Simulation summary

Task: estimate the LDA result for cubic InMnNi2 (space group Fm-3m).
Answer: computed band gap 0.00 eV

Q: What does r2SCAN+D3(BJ) give for an orthorhombic ZrHfCN(100) slab (space group Pmn21) (6.4 Å thick layer)?
A: The computed band gap is 0.00 eV.

Task: estimate the HSE06 result for trigonal HfSSe (space group P3m1).
Answer: computed band gap 1.25 eV

Task: estimate the HSE06 result for a freestanding sheet of monoclinic BiSb3Te6 (space group Pm) (2-layer stack).
Answer: computed band gap 0.65 eV
When bulk BiSb3Te6 (alloy, R-3m) is measured, the band gap is 0.17 eV (FTIR absorption edge).

Task: estimate the r²SCAN result for an orthorhombic Ti2ZrN3(010) slab (space group Immm) (6.6 Å thick layer).
Answer: computed band gap 0.00 eV

Task: estimate the r2SCAN+rVV10+SOC result for trigonal NbWSeSTe2 (space group P3m1).
Answer: computed band gap 0.00 eV

Task: estimate the LDA result for the (111) surface of In (space group Im-3m) (6.6 Å film).
Answer: computed band gap 0.00 eV
In the lab, bulk In (I4/mmm) shows a band gap of 0 eV (a metal, no gap).

Q: What does HSE06 give for rhombohedral Ga2AlInO6 (space group R3)?
A: The computed band gap is 4.40 eV.

Task: estimate the GW (G0W0 from PBE) result for monoclinic Ga3InS4 (space group Pm).
Answer: computed band gap 2.65 eV

Task: estimate the RPBE result for tetragonal SnO2 (space group P42/nmc).
Answer: computed band gap 0.81 eV
Measurements on SnO2 (phase not stated) find a band gap of 3.6 eV (bulk, approximate).

Q: What does PBE+D3(BJ) give for a freestanding sheet of orthorhombic ZnSn3O4 (space group Pmm2) (2-layer stack)?
A: The computed band gap is 1.28 eV.

Q: What does r²SCAN give for a sheet of WMoSTe3 (space group C2/m) (2 layers)?
A: The computed band gap is 1.07 eV.

Q: What does HSE06@PBE give for an orthorhombic Ge(001) slab (space group Cmcm) (H-capped slab of thickness 6.6 Å) (remark: doubtful: the k-points may have missed a band edge, or a crossing of bands)?
A: The computed band gap is 1.18 eV.

Task: estimate the PBE0@PBE result for the (10-10) surface of hexagonal diamond Si (space group P63/mmc) (10.0 Å film, hydrogen-capped) (remark: doubtful: differences from other cells or methods may come from unequal k-meshes, smearings or other settings).
Answer: computed band gap 2.17 eV
Experiment gives bulk Si (4-layer polytype, P63/mmc) a band gap of 1.2 eV (optical transmission).

Task: estimate the PBE0@PBE result for orthorhombic SnSiO4 (space group Pmn21).
Answer: computed band gap 4.61 eV

Q: What does GGA-PBE give for an orthorhombic AlNi2Sb(100) slab (space group Pmn21) (7.7 Å thick layer)?
A: The computed band gap is 0.00 eV.

Task: estimate the r²SCAN result for orthorhombic Na2Rb3CsO6 (space group Pmm2).
Answer: computed band gap 1.19 eV

Task: estimate the PBE+D3(BJ) result for a freestanding sheet of monoclinic TaNbO4 (space group Cm) (layer count 1).
Answer: computed band gap 0.00 eV

Q: What does HSE06 give for tetragonal NbTe4 (space group P4/mcc)?
A: The computed band gap is 0.00 eV.
Experimentally, it has a band gap of 0 eV (metallic, no gap).

Q: What does PBE0@PBE give for monoclinic Sn3ZrS8 (space group C2/m)?
A: The computed band gap is 2.08 eV.

Q: What does PBE+D3(BJ) give for trigonal LuF3 (space group P-3m1)?
A: The computed band gap is 6.91 eV.

Task: estimate the HSE06 result for trigonal Ga3P2Sb (space group P3m1).
Answer: computed band gap 0.62 eV
In experiments on Ga3P2Sb (alloy, F-43m), the band gap is 1.65 eV (film).

Q: What does r²SCAN give for tetragonal MnNaP (space group P4/nmm)?
A: The computed band gap is 0.00 eV.

Q: What does GW (G0W0 from PBE) give for tetragonal AlGaSb2 (space group P-4m2)?
A: The computed band gap is 0.95 eV.

Task: estimate the GGA-PBEsol result for the (010) surface of BiSeI (space group Pnma) (4.2 Å film).
Answer: computed band gap 1.82 eV
Experiment gives bulk BiSeI (Pnma) an optical gap of 1.28 eV (optical absorption).

Task: estimate the vdW-DF-C09 result for a hexagonal NiFe(11-20) slab (space group P-6m2) (5.0 Å thick layer).
Answer: computed band gap 0.00 eV

Q: What does GGA-PBEsol give for a beta-Si3N4(0001) slab (5.9 Å thick layer)?
A: The computed band gap is 2.25 eV.
In experiments on bulk Si3N4 (amorphous), the band gap is 5.0 eV (stoichiometric).

Task: estimate the HSE06@PBE result for a wurtzite MgTe(10-10) slab (space group P63mc) (11.9 Å thick layer).
Answer: computed band gap 3.29 eV
Experiment gives bulk MgTe (β, wurtzite, P63mc) a band gap of 3.49 eV (direct).

Q: What does HSE06 give for Ti2GeO6 (space group C222)?
A: The computed band gap is 5.39 eV.

Task: estimate the GGA-PBE result for Cd3HgTe4 (space group Pm-3m).
Answer: computed band gap 0.00 eV
In the lab, Cd0.75Hg0.25Te (alloy, F-43m) shows an optical gap of 1.15 eV (film, electrodeposited as x = 0.72, annealed at 300 C with Hg loss, optical absorption).

Task: estimate the GGA-PBEsol result for the (11-20) surface of CuPt-ordered In2PAs (space group R3m) (4.2 Å film).
Answer: computed band gap 1.61 eV

Task: estimate the GGA-PBEsol result for an orthorhombic Cu2NiCo2(001) slab (space group Immm) (12.4 Å thick layer).
Answer: computed band gap 0.00 eV